compound  space group  system  functional  remark  mean electron mass [electron masses]  experiment
PbSeO3  -  sheet, -1.5% biaxial strain in its plane  WC  doubtful  1.11  -
Ba2HgAl2O6  R-3m  -  DFT-PBEsol  -  0.25  -
YSc2In2N5  Amm2  -  DFT-r2SCAN  -  0.34  -
NiPtZr2Ge2  No. 115  -  DFT-PBEsol  -  0.73  -
Cs2S3  Cmc21  -  r2SCAN+D3(BJ)  -  0.68  -
SnMg2GeO6  No. 146  +2% uniaxial deformation along [11-20]  r2SCAN+rVV10  -  0.31  -
Cd2TeSe  No. 8  -1.5% uniaxial deformation along [010]  DFT-PBE  -  0.05  -
HfZnO3  No. 161  -  optB88-vdW  -  0.40  -
Ge2SnTiO6  No. 123  -  revTPSS  -  0.27  -
Pb3HfTi2O9  P4mm  -  DFT-PBEsol  doubtful: it relaxed to a cell whose proportions differ from the given one's by over 8%  0.79  -
antifluorite Mg2Ge  No. 225  0.5 GPa  DFT (LDA)  doubtful: the gap is so narrow that the bands may be inverted  0.22  Mg2Ge (Fm-3m) at ambient pressure: electron mass 0.18 m_e (quoted in a review)
AlB2N3  No. 63  -  DFT (LDA)  -  0.56  -
CsCl-type RbCl  -  +1% biaxial strain parallel to (110)  DFT-PBEsol  -  0.36  unstrained RbCl (phase not stated): electron mass 1.03 m_e (polaron mass, at 5 K or lower, cyclotron resonance)
Ba2BiTaO6  Pmm2  +1% uniaxial strain along [001]  DFT-PBE  -  1.16  -
ZrGe3O8  Immm  -  LAK  -  0.31  -
Ba3SnTi2O9  Cmm2  -  DFT-r2SCAN  doubtful  1.09  -
ScLuSi2O7  No. 5  -  PW91  -  2.33  -
SnZnLi2S4  No. 121  -  DFT-PBE  -  0.27  -
Zn4MgSSe4  No. 44  -  DFT-PBEsol  -  0.12  -
LiK5Se3  No. 189  -  DFT-PBEsol  -  0.29  -
Zn2MgO3  No. 36  -1.5% biaxial strain parallel to (001)  PBE+D3(BJ)  -  0.23  -
Sn2GeSiO8  No. 82  -  DFT-PBEsol  -  0.21  -
Cu5Ag3O4  No. 8  -0.8% uniaxial deformation along [001]  DFT-PBEsol  doubtful: the k-points may have missed a band edge, or a crossing of bands  1.00  -
In2O3  P3121  -0.5% biaxial strain in the (11-20) plane  r2SCAN+rVV10  -  0.14  unstrained In2O3 (Ia-3): electron mass 0.3 m_e (density-of-states)